Simulation summary

As measured, GeSe (orthorhombic (GeS-type, Pnma)) has an ionisation energy of 5.47 eV (photoemission). We ran HSE06@PBE on a two-dimensional crystal of alpha-GeSe (1-layer) and found that its valence band maximum below the vacuum level is 4.68 eV.
When the (11-20) surface of In3Al2PAs4 [R3m] (8.4 Å film) is calculated with PBEsol, the valence band maximum below the vacuum level is 5.09 eV.
When a SnMg2O4(100) slab [Pbam, No. 55] (7.8 Å slab) is calculated with revTPSS, the valence band maximum below the vacuum level is 6.52 eV.
We ran HSE06 on a two-dimensional crystal of ThTe2I2 [C2/m, No. 12] (1-layer) and found that its valence band maximum below the vacuum level is 6.00 eV.
We ran optB88-vdW on a two-dimensional crystal of AlCl3 [C2/m, No. 12] (1-layer) and found that its valence band maximum below the vacuum level is 8.21 eV.
When HgS (phase not stated) is measured, the ionisation energy is 5.9 eV (photoelectric threshold). When an α-HgS(10-10) slab (8.3 Å slab) is calculated with LDA, the valence band maximum below the vacuum level is 6.03 eV.
When a Si3C2Ge(110) slab [C2221, No. 20] (4.5 Å slab) is calculated with PW91, the valence band maximum below the vacuum level is 4.24 eV.
When the (110) surface of GaP (F-43m) is measured, the ionisation energy is 6.01 eV ((110) face). We ran WC on a zincblende GaP(110) slab (7.8 Å slab) and found that its valence band maximum below the vacuum level is 5.37 eV.
When an AlGaSb2(11-20) slab [P3m1, No. 156] (11.0 Å slab) is calculated with PBEsol, the valence band maximum below the vacuum level is 4.89 eV.
When a two-dimensional crystal of SnGeF4 [P21, No. 4] (2-layer stack) is calculated with rVV10, the valence band maximum below the vacuum level is 6.44 eV.
When a Zn2SeS(11-20) slab [P3m1, No. 156] (7.8 Å slab) is calculated with PBEsol, the valence band maximum below the vacuum level is 5.98 eV.
As measured, Sb2Se3 (orthorhombic, Pbnm setting, Pnma) has an ionisation energy of 5.13 eV ((100) face, XPS valence band edge and secondary electron cut-off). We ran PBEsol+D3(BJ) on a two-dimensional crystal of Sb2Se3 [Pnma, No. 62] (1-layer) and found that its valence band maximum below the vacuum level is 5.21 eV.
We ran HSE06@PBE on a two-dimensional crystal of YCl3 [C2/m, No. 12] (2-layer stack) and found that its valence band maximum below the vacuum level is 9.26 eV.
We ran SCAN on a two-dimensional crystal of BiSbSeTe2 and found that its valence band maximum below the vacuum level is 5.28 eV.
We ran PBEsol on a TaScBa2S6(11-20) slab [R-3, No. 148] (14.1 Å slab) and found that its valence band maximum below the vacuum level is 5.90 eV.
When an InScN2(110) slab [P4/mmm, No. 123] (9.1 Å slab) is calculated with LAK, the valence band maximum below the vacuum level is 3.92 eV.
We ran PBE+D3(BJ) on a two-dimensional crystal of WSSe [P-3m1, No. 164] (4-layer stack) and found that its valence band maximum below the vacuum level is 4.44 eV.
When the (110) surface of rutile GeO2 [P42/mnm] (9.4 Å film) is calculated with PBEsol+D3(BJ), the valence band maximum below the vacuum level is 7.61 eV.
We ran optB88-vdW on the (11-20) surface of Al5P3Sb2 [R3m] (4.1 Å film) and found that its valence band maximum below the vacuum level is 5.55 eV.
When GaSe (P-6m2) is measured, the ionisation energy is 5.4 eV (ultraviolet photoemission in ultrahigh vacuum). We ran optB86b-vdW on a sheet of GaSe [P-6m2] (4 layers) and found that its valence band maximum below the vacuum level is 5.34 eV.
When the (10-10) face of hexagonal diamond (C) (4.4-Å-thick slab passivated with hydrogen) is calculated with PBE0@PBE, the valence band maximum below the vacuum level is 4.60 eV.
We ran r2SCAN on a two-dimensional crystal of GeAsSe [Pnna, No. 52] (2-layer stack) and found that its valence band maximum below the vacuum level is 5.89 eV.
When a Pb2SSe(100) slab [P4/nmm, No. 129] (8.6 Å slab) is calculated with PBEsol, the valence band maximum below the vacuum level is 4.56 eV.
We ran PBE on a Zn2SeTe(11-20) slab [R3m, No. 160] (4.2 Å slab) and found that its valence band maximum below the vacuum level is 5.62 eV.
When the (11-20) surface of CdZn3O4 [P3m1] (5.0 Å film) is calculated with PBEsol+D3, the valence band maximum below the vacuum level is 5.70 eV.
When a Sr3As4(010) slab [Fdd2, No. 43] (13.3 Å slab) is calculated with HSE06@PBE, the valence band maximum below the vacuum level is 3.71 eV.
We ran MS2 on a thin (10-10)-oriented layer of InAs (thickness t ≈ 8 Å) and found that its valence band maximum below the vacuum level is 5.07 eV.
When the (100) surface of In2AlAs3 [I-4m2] (4.3 Å film) is calculated with PBE0@PBE, the valence band maximum below the vacuum level is 5.94 eV.
We ran PBE on the (11-20) surface of Ga2NAs [P3m1] (5.4 Å film) and found that its valence band maximum below the vacuum level is 5.06 eV.
When the (11-20) surface of InGaAlAs3 [P3m1] (8.2 Å film) is calculated with PBEsol, the valence band maximum below the vacuum level is 5.11 eV.
We ran HSE06@PBE on a ZnMg3O4(010) slab [C2/m, No. 12] (7.5 Å slab) and found that its valence band maximum below the vacuum level is 5.96 eV.
When a monoclinic GaInO3(100) slab [C2/m, No. 12] (19.0 Å slab) is calculated with PBE, the valence band maximum below the vacuum level is 6.64 eV.